| formula | space group | case | theory | result | expt. |
|---|---|---|---|---|---|
| C₄H₉PO₄Se | Pc | under an applied pressure of 2 GPa | HSE06+D3 | computed direct band gap 4.777 eV | - |
| C₁₆H₆F₄N₂O₂ | P2₁/c | - | r2SCAN+D3(BJ) | atomic volume 10.0 Å3/atom | volume 10.29 Å³/atom (100 K, diffraction) |